First-principles data

formula; symmetry; system; functional; remark; result; lab value
Sr2H2ClBr; P4mm; at 16 GPa; DFT-PBEsol; without LO-TO splitting; highest-frequency Γ mode without LO–TO splitting 1141 cm^-1; -
osmium diantimonide; Pnnm; -; DFT-PBEsol; -; wavenumber of the lowest-lying optical phonon at the Brillouin zone centre (negative if imaginary) 92.90 cm^-1; -
Se; Pm-3m; -; MACE-MPA-0 (machine-learned potential); doubtful: it includes the strain energy of another functional's geometry; total energy with respect to the P3121 structure 92.61 meV/atom; -
titanium orthosilicate; Cmmm; +1.6% biaxial strain in the (001) plane; DFT-PBE; -; wavenumber of the lowest-lying optical phonon at the Brillouin zone centre (negative if imaginary) -94.00 cm^-1; -
ZrSi4C5; I-4; -; DFT-PBEsol; -; "wavenumber of the lowest-lying optical phonon at the Brillouin zone centre (negative if imaginary) 226.4 cm^-1; one-third of the trace of the high-frequency dielectric tensor 10.38; long-wavelength refractive index n∞ averaged over polarisation directions 3.222"; -
YLuO3; P3m1; P3m1 order with 17% unlike pairs; vdW-DF-cx; doubtful: it includes the strain energy of another functional's geometry; energy measured from that of the P3m1 ordering with an unlike-pair fraction of 33% 0.338 meV/atom; -
Hf7CN6; R-3m; -; PET-OMat-S (machine-learned potential); -; bulk modulus B 251 GPa; -
FePdB2; Pmc21; -; DFT-PBE; -; E_form -0.12 eV atom⁻¹; -
YSc4GaN6; P4mm; at 9 GPa; PET-MAD-S 1.6 (machine-learned potential); -; cell volume per atom 11.2 Å³/atom; -
MoVTi2Se8; P2/m; on the lattice of MoVSn2Se8; DFT-r2SCAN; -; net magnetic moment μ 0.27 μ_B/atom; -
ordered Hf0.25Zr0.25Ti0.5O2; C222; +1.5% biaxial strain in the (001) plane; DFT-PBE; -; computed VBM–CBM gap 2.26 eV; -
BeZnSeTe; R3m; -; DFT (LDA); -; cell volume per atom 21.8 Å³/atom; -
ordered Sr0.5Ca0.5Zr0.5Ti0.5O3; I-4; -; DFT (LDA); -; "unit-cell edge length a 5.477 Å; c lattice constant 7.987 Å; D_calc 5.029 g/cm³; nearest-neighbor distance averaged over all atoms 2.056 Å"; -
BaSrTi2O6; Amm2; at 4 GPa; DFT-PBE; -; computed smallest direct gap 2.188 eV; BaSrTi2O6 (alloy, Pm-3m): smallest direct gap 3.96 eV (film, optical transmittance)
Mn2SSe; P-6m2; -1% uniaxial strain along [1-100]; SevenNet-l3i5 (machine-learned potential); doubtful: it relaxed to a cell whose proportions differ from the given one's by over 8%; cell volume per atom 17.9 Å³/atom; -
LaYSc2O6; P4/mmm; -; DFT-PBEsol; -; cell volume per atom 12.8 Å³/atom; -